Calculated properties

Within HSE06, FeF3 in R-3 is found to have a magnetic moment of 0.00 μB/atom.

K3Eu2TaO6 in C2/m was studied in r²SCAN, where its volume equals 16.1 Å³/atom.

RbScCl3 in Pnma was studied in r²SCAN, where its largest atomic moment equals 0.62 μB, its magnetisation equals 0.00 T, its size of the spin polarisation at Fermi level equals 0.0 % and its lead of parallel spins over the best other order equals -5.5 meV per magnetic atom.

NbWS4 in Pm was studied in r2SCAN+rVV10, where its density equals 6.00 g/cm³, its energy above competing phases equals 14 meV/atom, its cohesive energy equals 5.64 eV/atom and its states at Fermi level equals 0.36 per eV per atom.

Within r²SCAN, Sr2CuGa2O7 in P-42_1m, no. 113 is found to have a formation energy of -1.97 eV/atom.

NaSbS2 in Pc was studied in rev-vdW-DF2, where its calculated band gap equals 0.72 eV. Measurements on NaSbS2 (C2/c) find an optical gap of 1.73 eV (at room temperature, by diffuse reflectance, on a powder).

Within r2SCAN+U, Li4Cr3F12 in P-1, no. 2 is found to have a formation energy of -3.07 eV/atom.

Ba4CaCdBi4 in I222, no. 23 was studied in PBEsol, where its density equals 6.40 g/cm³.

Sc4PtSi4 in C2/m, no. 12 was studied in r²SCAN, where its volume equals 17.5 Å³/atom.

Within PBE, rhombohedral bismuth is found to have a formation energy of 0.00 eV/atom.

V2Re3Ru2Al3 in P4/mmm, no. 123 was studied in r²SCAN, where its magnetic moment equals 0.00 μB/atom.

Within r2SCAN+rVV10, Cs3Pd2Pb10 in Amm2, no. 38 is found to have a magnetic moment of 0.00 μB/atom.

yttrium tantalate (YTaO4) in Cmc2_1, no. 36 (NSP calculation) was studied in r²SCAN, where its volume equals 13.1 Å³/atom. Experimentally, YTaO4 (P2/c) has a volume of 12.25 Å³/atom (diffraction).

Within r²SCAN, Tl7Fe2O2Cl8 in Immm, no. 71 is found to have a formation energy of -1.22 eV/atom.

Within r²SCAN, Fe4Co5Ga in C2/m, no. 12 is found to have a volume of 11.5 Å³/atom.

Within r2SCAN+rVV10, CsHgMnCl5 in Imma, no. 74 is found to have a density of 4.24 g/cm³, an energy above competing phases of 55 meV/atom and a cohesive energy of 2.97 eV/atom.

Within r2SCANh, LiAs5O12 in P2_1/m, no. 11 is found to have a density of 4.88 g/cm³ and an energy above competing phases of 36 meV/atom.

Rb3TaS4 in I-43m, no. 217 was studied in r2SCAN+rVV10, where its volume equals 31.6 Å³/atom.

Li2MgTi2O6 in C2/m, no. 12 was studied in r²SCAN, where its calculated least direct gap equals 3.77 eV.

Ni2In5Sn in Amm2, no. 38 was studied in r²SCAN, where its magnetic moment equals 0.00 μB/atom.

Within r2SCAN+rVV10, Na3LuBr6 in P2_1/c, no. 14 is found to have a formation energy of -1.90 eV/atom.

Within PBE, beta-NaFeO2-type lithium gallium selenide is found to have a magnetic moment of 0.00 μB/atom.

Within r²SCAN, Li3NiCu5Ge3 in P3m1, no. 156 is found to have a magnetic moment of 0.00 μB/atom.

KZn4P3 in R-3m, no. 166 was studied in LAK, where its calculated least direct gap equals 1.30 eV.